First-principles data

At the non-SCC DFTB (tight binding) level, low quartz (silicon(IV) oxide) shows a V/N of 12.3 Å³ per atom. Experimentally, it has a volume of 12.55 Å³/atom (diffraction).
At the PET-OMAD-S (machine-learned potential) level, S at the Se position (3-fold site) in Chevrel-phase Mo6TlSe8 (1/16 substitution) shows a substitution energy of -0.51 eV.
According to DFT-PBE, TaNbCN [Pmm2, #25] has a ΔEf of -0.72 eV atom⁻¹.
According to PET-OMAD-S (machine-learned potential), N at the S position in zinc-blende ZnS (1/16 substitution) has a substitution energy of 2.53 eV.
According to MACE-MPA-0 (machine-learned potential), As at the Sb position in half-Heusler NbCoSb (1/8 substitution) has a substitution energy of -0.08 eV.
At the DFT (LDA) level, Zn at the Al position in Al4As3P [P-43m, #215] (1/16 substitution) (remark: doubtful: it includes the strain energy of another functional's geometry) shows a substitution energy of 1.37 eV.
According to SevenNet-l3i5 (machine-learned potential), a HfNbC2(010) slab [Pmmn, #59] (film thickness 6.9 Å) has a surface energy of 1.96 J/m^2.
At the DFT-r2SCAN level, Al at the Pb position in Sn3PbSe4 [Pm-3m, #221] (1/4 substitution) (remark: doubtful: the moment doesn't fit the electron count, so bands are partly filled on this k-mesh) shows a net spin magnetisation per cell of 0.750 μB and a highest spin moment of any atom of 0.195 μB.
According to PBE0@PBE, a sheet of 1T-HfS2 [P-3m1] (1 layer) has a computed lowest direct band-gap energy E_dir of 3.818 eV.
At the MACE-MPA-0 (machine-learned potential) level, the (11-20) facet of TeO3 (tellurium(VI) oxide) [R-3c, #167] (film thickness 12.6 Å) shows a surface energy of 0.87 J/m^2.
According to r2SCANh+D4, Ga3Al9O16N2 [P1, #1] (closely spaced impurity pair) has a computed largest gap near EF of 2.462 eV, a computed electronic gap between occupied and empty levels of 1.812 eV, a net spin magnetisation per cell of 2 μB and a highest spin moment of any atom of 0.678 μB.
At the DFT-r2SCAN level, BeCdSeTe [P3m1, #156] shows a unit-cell edge length a of 4.143 Å and a unit cell dimension c of 6.902 Å.